Compound; Symmetry; Case; Method; Atomic volume [Å³ per atom]; experiment
vacancy-ordered double perovskite Cs2PtCl6; Fm-3m; -; r2SCAN; 30.5; volume 29.35 Å³/atom (diffraction)
GeSi3; P3m1; (0001) plane strained biaxially by -1%; PET-OMat-S (machine-learned potential); 20.8; -
SrCdO2; P4/mmm; -; PET-OMAD-S (machine-learned potential); 14.8; -
Al3AsSb2; P3m1; uniaxially strained by -3% along [0001]; PBEsol; 26.7; -